Crystal, Symmetry, Case, measured, Theory, Remark, Mean atomic volume [Å³ per atom]
lonsdaleite Si, -, -0.75% (0001) biaxial strain, "unstrained Si (Fd-3m): volume 20.02 Å³/atom (298 K, diffraction)", SCC-DFTB (tight binding), -, 20.1
MgCdZnTe2Se, C2, -, -, AM05, -, 29.9
VMnAl₂, F4̄3m, -, -, hybrid DFT (HSE06), -, 12.5
IrRh, P4/mmm, -, -, optB86b-vdW, -, 14.0
In₄BSb₅, Imm2, -, -, hybrid DFT (HSE06), -, 31.0
Rb₂NaTlI₄, P2/m, -, -, DFT (PBEsol), -, 42.6
Heusler MgNi2In, Fm-3m, -, -, PET-OMat-S (machine-learned potential), -, 14.7
MnFe₂Ga₃, Cmmm, -, -, DFT (PBEsol), -, 14.5
zinc-blende BeS, F4̄3m, at p = 3 GPa, -, AFQMC, -, 14.0
ZrNb₂CN₂, I4/mmm, -, -, hybrid DFT (HSE06), -, 11.2
Ba₂GaVO₆, Fm3̄m, -, -, DFT (PBEsol), -, 12.1
CaScCu₂Pb₂, P3̄m1, -, -, DFT (r2SCAN), -, 22.2
orthorhombic RuB₂, -, +0.5% (100) biaxial strain, unstrained RuB2 (Pmmn): volume 8.97 Å³/atom (diffraction), MACE-MPA-0 (machine-learned potential), -, 8.9
TiO₂, Fd3̄m, -, TiO2 (P42/mnm): volume 10.39 Å³/atom (diffraction), DFT (r2SCAN), -, 24.2
W₄S₅Se₃, P3m1, at p = 0.5 GPa, -, HSE06+D3(BJ), -, 17.4
KRbMg2As2, P4mm, -, -, DFT (r2SCAN), -, 27.8
Sb₃Al₂AsN₂P₂, Cm, -, -, vdW-DF-cx, -, 21.2
BiSbSTe2, P2/m, -, -, rVV10, -, 32.0
HfZrIr₂As₂, P4̄m2, -, -, hybrid DFT (HSE06), -, 18.8
KTlSeS, Ima2, -, -, DFT (LDA), -, 25.6
SrPo, Fm-3m, -, volume 39.23 Å³/atom (diffraction), DFT (PBEsol), -, 38.6
V₃Pt₅, Amm2, -, -, PET-OMat-S (machine-learned potential), -, 14.6
FeCo₂In₄, I4/mmm, -, -, DFT (PBEsol), doubtful, 16.6
Bi₂Si₂O₇, C2/m, at p = 12 GPa, -, PBEsol+D3(BJ), -, 11.3